First-principles data

According to PET-OMat-S (machine-learned potential), Bi₂RuTiO₆ (Pmm2) has an average volume per atom of 13 Å^3/atom. According to PBE, Li₂TiMoO₆ (P4/mmm) (remark: doubtful) has a N(E) within ~0.2 eV of E_F of 0.063 states/eV per atom. According to HSE06@PBE, 2H-zinc sulfide (-0.75% isotropic strain within the (101̄0) plane) has a calculated band gap of 3.5 eV. As measured, unstrained ZnS (2H, P63mc) has a band gap of 3.91 eV (2 K, gap at Gamma). At the PBEsol level, CaCdMo₂O₈ (I4̄) (-1% isotropic strain within the (100) plane) shows a strain energy per atom of 1.178 meV atom⁻¹ and a direction-averaged in-plane stress σ_ip (positive for tension) of -1.343 GPa. According to CHGNet 0.3.0 (machine-learned potential), cubic perovskite europium titanate (uniaxially strained by +1% along [110]) has an average volume per atom of 12 Å^3/atom. When unstrained EuTiO3 (Pm-3m) is measured, the volume is 11.91 Å³/atom (diffraction). According to PBE, CoCuAl₂ (Cmme) (+3% isotropic strain within the (001) plane) (remark: doubtful) has a strain component in the direction normal to (001) of -1.269 %. According to PBE, BaLa3P3S (P-6m2) has a hole effective mass (harmonic mean over directions) of 0.431 m_e. According to optB88-vdW, IrO2 (P42/mnm) has a N(E) within ~0.2 eV of E_F of 0.506 states/eV per atom. At the MACE-MPA-0 (machine-learned potential) level, MoNb₂CN₂ (P6̄m2) shows a Hill shear modulus of 105.7 GPa, an E_VRH of 286.2 GPa, an elastic stiffness constant C11 of 486.0 GPa, an elastic stiffness constant C12 of 244.1 GPa, an elastic stiffness constant C13 of 211.8 GPa and an elastic stiffness constant C33 of 625.9 GPa. At the SevenNet-l3i5 (machine-learned potential) level, Hf6BiSb (P-6m2) (remark: without LO-TO splitting) shows a highest phonon wavenumber at q = 0 (without LO–TO splitting) of 122 cm-1. At the GLLB-SC level, LiInPI (R3m) shows an effective mass of electrons of 0.42 m_e. According to PBE, TaVSe₅ (Pm) has an average volume per atom of 33 Å^3/atom. According to PBEsol, In₂GaAlS₆ (P6̄m2) (at 2 GPa) has a volume strain ε_V of -2.261 %. According to WC, ordered Zr₀.₅Ti₀.₅N (P4/mmm) has a N(E) within ~0.2 eV of E_F of 0.405 states/eV per atom and an average v_F of 7.493 10⁵ m/s. According to PBEsol, Cu (copper) has an average volume per atom of 11 Å^3/atom. Measurements on Cu (Fm-3m) find a volume of 11.79 Å³/atom (293 K, diffraction). According to HSE06, an atomically thin sheet of WMoSe₃Te has a calculated band gap of 1.8 eV. At the PBE level, Li₂NbAsO₆ (R3̄) shows a lowest zone-center optical phonon frequency (negative if imaginary) of 53.01 cm-1. At the PBEsol level, Fe2AlO4 spinel (Fd-3m) (-0.75% biaxial strain in the (111) plane) shows a lattice parameter a of 8.238 Å, a density of 4.816 g/cc, a ⟨d_NN⟩ of 1.863 Å, a shortest bond length from O to its first coordination sphere of 1.785 Å, a first-shell O bond distance (max.) of 1.788 Å and a strain component in the direction normal to (111) of 0.759 %. Measurements on unstrained Fe2AlO4 (Fd-3m) find a = 8.31 Å (powder XRD). At the HSE06@PBE level, Cs2Pb2Br5I (Cmmm) shows a calculated lowest direct band-gap energy E_dir of 2.039 eV. According to TPSS, Fe₁₃Ge₃ (Pm3̄m) has a N(E) within ~0.4 eV of E_F of 0.860 states/eV per atom, a spin polarisation near the Fermi level of -12.81 % and a maximum site-projected spin moment of 2.425 Bohr magnetons. At the PBE+D3(BJ) level, CaMgCl4 (C2/m) shows a hole effective mass (harmonic mean over directions) of 1.279 m_e, a Hill shear modulus of 10.73 GPa and an E_VRH of 27.13 GPa. At the PBEsol level, Sn3ZnO4 (Cm) (remark: doubtful) shows an effective mass of electrons of 1.90 m_e. At the HSE06@PBE level, ordered Sn₀.₅Si₀.₅O₂ (Cmmm) (at 6 GPa) shows a calculated band gap of 4.4 eV. At the LDA level, Pt₇NiGe₂Si₆ (Pm) (uniaxially strained by +1.6% along [100]) shows an average volume per atom of 15 Å^3/atom.